First-principles data

Compound  Space group  Case  Theory  Volume [Å³/atom]  measured
TaVO5  P21/m  ε_biax = +2.4% in the (001) plane  PET-OMAD-S+D3(BJ) (machine-learned potential)  11.7  unstrained TaVO5 (Pnma): volume 16.19 Å³/atom (diffraction)
vacancy-ordered double perovskite cesium hexachlorotungstate(IV)  Fm-3m  -  r²SCAN  30.4  volume 29.87 Å³/atom (293 K, diffraction)
LiHNb2O6  R3  at 6 GPa  MACE-MPA-0 (machine-learned potential)  9.9  -
HfNb4VN6  P3m1  -  GGA-PBEsol  10.3  -
VTiTaC3  I4mm  +1.6% biaxial strain in the (001) plane  GGA-PBEsol  10.2  -
KInOS  Pmm2  -  GGA-PBE  24.7  -
Ga3AlPAs3  Cm  -  AM05  22.6  -
NaSi2N3  Cmc21  -2.4% uniaxial strain along [010]  GGA-PBEsol  10.5  unstrained NaSi2N3 (Cmc21): volume 10.59 Å³/atom (293 K, diffraction)
HfZr4O10  I4/mmm  ε_biax = -0.75% in the (001) plane  SevenNet-l3i5+D3(BJ) (machine-learned potential)  11.0  -
Ti2V2Si3Sn  Pm  -  PET-OMat-S (machine-learned potential)  15.5  -
ReMo3S4Te4  P3m1  -  rVV10  22.0  -
CdZn3Te4  P3m1  ε_biax = +1.2% in the (0001) plane  bond-order (force field)  29.4  -
Sc3Al2N5  R-3m  -  GGA-PBE  10.3  -
Sr2Pd2In  C2/c  -  GGA-PBEsol  24.8  volume 25.54 Å³/atom (diffraction)
antifluorite potassium monoxide  Fm-3m  -  MACE-MPA-0 (machine-learned potential)  23.0  volume 22.22 Å³/atom (diffraction)
SnMoO4  Cmmm  ε_biax = +1% in the (001) plane  MACE-MPA-0 (machine-learned potential)  12.5  -
TaWCN  R3m  -  r²SCAN  10.9  -
wurtzite beryllium selenide  P63mc  ε_biax = -1.5% in the (0001) plane  GGA-PBE  17.0  -
TaVSiGe  Pmm2  -  GGA-PBEsol  14.9  -
Ba3Ni4Ge12Si4  I4/mmm  -  GGA-PBE  19.6  -
alpha-Si3N4  P31c  -1% biaxial strain in the (0001) plane  GGA-PBE  10.5  unstrained Si3N4 (P31c): volume 10.49 Å³/atom (diffraction)
In3GaS4  I422  at 0.5 GPa  r²SCAN  24.2  -
δ-niobium mononitride  -  -  DFT-LDA  10.3  volume 10.52 Å³/atom (diffraction)
CdBe3S2Se2  P3m1  -  PET-OMAD-S (machine-learned potential)  18.0  -